Simulation summary

crystal; space group; case; theory; remark; result; lab value
WS3; Pm-3m; -; PET-OMAD-S (machine-learned potential); -; volume per atom 25 Å^3/atom; -
Sr3Zr2NbO9; P-3m1; +2.25% axial strain in the [11-20] direction; r2SCAN; -; volume per atom 14 Å^3/atom; -
ordered PbTi0.5Hf0.5O3; Amm2; at 1.5 GPa; PBEsol; -; "cell parameter a 4.009 angstrom; lattice parameter b 7.968 angstrom; unit cell dimension c 8.188 angstrom; theoretical density 9.355 g/cc; average distance from each atom to its closest neighbor 2.042 angstrom; minimum first-shell coordination distance d_min of O 1.795 angstrom"; -
Au6CdZrSe6; R3; -; PET-MAD-S 1.6 (machine-learned potential); -; wavenumber of the lowest-lying optical phonon at the Brillouin zone centre (negative if imaginary) 27.72 cm^-1; -
Bi4AsO4I; C2/m; +0.75% uniaxial strain along [001]; PBEsol; -; "strain energy per atom 0.296 meV per atom; uniaxial stress (+ tensile, − compressive) 0.617 GPa"; -
SnC2O6; C2; -; MACE-MPA-0 (machine-learned potential); -; volume per atom 11 Å^3/atom; -
Ge2Si; Imm2; at 4 GPa; PBE; -; volume per atom 22 Å^3/atom; -
gamma-anhydrous calcium sulfate; P6_222; -; MACE-MPA-0 (machine-learned potential); -; volume per atom 15 Å^3/atom; volume 14.72 Å³/atom (diffraction)
ordered Na0.5Li0.5S; P3m1; P3m1 chemical order, 75% hetero-pairs; PBE+D4; doubtful: it includes the strain energy of another functional's geometry; enthalpy of formation -1.0 eV/atom; -
Hf4C3N; Cmmm; -1.5% axial strain in the [100] direction; PBEsol; -; "cell parameter a 6.380 angstrom; lattice parameter b 9.173 angstrom; unit cell dimension c 3.251 angstrom; theoretical density 13.33 g/cc; average distance from each atom to its closest neighbor 2.276 angstrom; minimum first-shell coordination distance d_min of Hf 2.272 angstrom"; -
Ti2Nb3VN6; P3m1; -; SevenNet-l3i5 (machine-learned potential); -; elastic stiffness c44 110.1 GPa; -
Cd2ZnS2Se; Imm2; -; HSE06@PBE; -; calculated minimum direct energy gap 1.753 eV; -
ordered Cd0.5Hg0.5Te; P4/mmm; -; PBE; -; volume per atom 29 Å^3/atom; -
CsK; Pm-3m; -3% biaxial strain in the (001) plane; WC; -; "DOS near E_F (about ±0.2 eV) 0.974 states/eV per atom; average electron speed at the Fermi level 4.415 10⁵ m/s; strain energy per atom -0.514 meV per atom; half-trace of the in-plane stress tensor (compression negative) 0.002 GPa"; -
ordered Cs0.5Rb0.5GeCl3; P4/mmm; -; PBEsol; -; electron effective mass m* 0.13 m0; -
BaCr2F8; I422; -; PBE+U; -; volume per atom 15 Å^3/atom; -